DFT results

Experimentally, unstrained SiO2 (phase not stated) has an electronic permittivity of 2.37. According to DFT (LDA), rutile-type silicon dioxide (+2.4% shear strain between [100] and [001]) has a lowest ω_opt(Γ) (< 0 if imaginary) of 215.9 cm-1 and a ⟨ε_∞⟩ of 3.422.

Experimentally, Sn (Fd-3m) has a volume of 34.19 Å³/atom (diffraction). At the r2SCAN+D3(BJ) level, alpha-Sn (Fd-3m) shows a mean atomic volume of 34.7 Å³/atom.

At the DFT (PBE) level, Be10ZnCdO12 (P1, #1) shows an electron effective mass of 0.58 mₑ.

At the DFT (PBEsol) level, silver tantalate (AgTaO3) (R-3c, #167) (+4.5% uniaxial strain along [1-100]) (remark: doubtful) shows an electron effective mass of 0.45 mₑ.

According to DFT (LDA), Ba2BiTaO6 (Amm2) (started as Amm2) (remark: doubtful: it includes the strain energy of another functional's geometry) has an E_f of -2.85 eV atom⁻¹.

According to PBE+U+D3(BJ), CuSnF6 (R-3, #148) (+2% uniaxial strain along [0001]) has a magnetic moment per atom of 0.12 Bohr magnetons per atom.

At the DFT (PBEsol) level, Ta3CN2 (Amm2, #38) (+0.75% uniaxial strain along [010]) shows a mean atomic volume of 11.5 Å³/atom.

At the PET-MAD-S 1.6 (machine-learned potential) level, WNbGe2Si2 (P4mm, #99) shows a lowest ω_opt(Γ) (< 0 if imaginary) of 130.6 cm-1.